First-principles data

| crystal | symmetry | case | theory | remark | result | observed |
|---|---|---|---|---|---|---|
| NaNbSe3 | R-3 | - | HSE06 hybrid DFT | - | calculated E_gap 1.6 eV | - |
| As2Sr3 | P-3m1 | cell parameters taken from Sr3P2 | HSE03 | - | calculated minimum direct energy gap 1.502 eV | - |
| ordered SnSe1.5S0.5 | C2 | - | HSE12s | - | calculated E_gap 2.4 eV | - |
| InN2SZr4 | P-6m2 | - | DFT-LDA | - | E_f -1.7 eV atom⁻¹ | - |
| BiSbIn2O6 | Pmn21 | -1% uniaxial strain along [001] | DD-RSH-CAM+SOC | - | calculated E_gap 3.6 eV | - |
| rhombohedral BiFeO3 | R3c | - | HSE06 hybrid DFT | - | unit-cell edge length a 5.577 Å; length of lattice vector c 13.98 Å; volumetric mass density 8.276 g/cc; average nearest-neighbour interatomic distance 2.002 Å; minimum first-shell distance around Bi 2.234 Å; d_max from Bi to its first coordination shell 2.552 Å | a = 5.572, c = 13.853 Å (295 K, X-ray powder diffraction), density = 8.331 g/cm³ (perovskite, from unit-cell volume) |
| HgZn3S2Te2 | R3m | - | r2SCAN meta-GGA | without LO-TO splitting | highest phonon wavenumber at q = 0 (without LO–TO splitting) 326 cm^-1 | - |
| GaLiS2 | I-42d | - | DFT (PBEsol) | - | reciprocal of the direction-averaged inverse hole effective mass 0.581 m0; Hill-averaged shear modulus G_H 21.60 GPa; modulus of elasticity (Hill average) 56.17 GPa; elastic stiffness constant C11 66.20 GPa; elastic stiffness constant C12 30.59 GPa | - |
| B2NP | P-4m2 | +2.4% biaxial strain in the (001) plane, other dimensions held | PET-OMat-S (machine-learned potential) | - | strain energy E_s 16.46 meV atom⁻¹; mean biaxial stress (tension positive) 11.95 GPa | - |
| HgTl2PbBr4 | C2/m | - | DFT (PBEsol) | - | V/N 32 Å^3/atom | - |
| Pb5SSe2Te2 | R3m | - | DFT-LDA | without LO-TO splitting | highest phonon wavenumber at q = 0 (without LO–TO splitting) 198 cm^-1 | - |
| Ga3O7V | R3m | biaxially strained by +2% in the (11-20) plane | DFT (PBEsol) | - | strain energy E_s 6.450 meV atom⁻¹; mean biaxial stress (tension positive) 4.356 GPa | - |
| GaMnNi2 | Fm-3m | - | HSE12s | doubtful; without LO-TO splitting | highest phonon wavenumber at q = 0 (without LO–TO splitting) 248 cm^-1 | - |
| AgGaSe2 | P-4m2 | - | DFT (PBEsol) | - | energy per atom referenced to the I-42d structure 32.76 meV atom⁻¹ | - |
| LaAuPb | P63mc | - | PET-OMAD-S (machine-learned potential) | without LO-TO splitting | highest phonon wavenumber at q = 0 (without LO–TO splitting) 127 cm^-1 | - |
| ordered In0.5Ga0.25Al0.25Sb0.75As0.25 | P1 | biaxially strained by +1% in the (001) plane | r2SCAN meta-GGA | - | min. optical phonon freq. at Γ (imag. as negative) 52.88 cm^-1 | - |
| PtSbSn | Pmn21 | - | r2SCAN meta-GGA | - | e-ph coupling constant 0.361; electronic MFP λ_e (T = 300 K) 11.13 nm | - |
| CSn2 | I-4m2 | - | DFT (PBEsol) | - | mean density of states in a window of roughly ±0.2 eV centred on E_F 0.376 states/eV per atom; isotropically averaged Drude plasma energy 4.140 eV; bare in-plane plasma frequency ω_p,ab 4.371 eV; ω_p ∥ c 3.635 eV; ρ_0λ averaged over transport directions 19.25 10⁻¹⁶ Ω m²; product of resistivity and electron mean free path in the ab plane 20.01 10⁻¹⁶ Ω m² | - |
| ordered In0.75Ga0.25As0.5P0.5 | Pmm2 | - | HISS | - | V/N 25 Å^3/atom | - |
| PTaZr | P-62m | - | rMS-RPBEl | - | V/N 17 Å^3/atom | - |
| Cu4InMg | F-43m | - | HSE06 hybrid DFT | - | mean density of states in a window of roughly ±0.2 eV centred on E_F 0.389 states/eV per atom | - |
| IrW3 | Pm-3n | - | DFT (PBEsol) | - | mean density of states in a window of roughly ±0.2 eV centred on E_F 0.945 states/eV per atom; Hill-averaged shear modulus G_H 143.4 GPa; modulus of elasticity (Hill average) 377.2 GPa; elastic stiffness constant C11 650.5 GPa; elastic stiffness constant C12 185.2 GPa; elastic stiffness constant C44 102.6 GPa | - |
| Y2ZrP3 | I4/mmm | -0.5% biaxial strain in the (001) plane | N12 | - | V/N 20 Å^3/atom | - |
| Mg2O4Si | Cmc21 | biaxially strained by -1.2% in the (001) plane | DFT (PBEsol) | - | strain energy E_s 3.036 meV atom⁻¹; mean biaxial stress (tension positive) -4.751 GPa | - |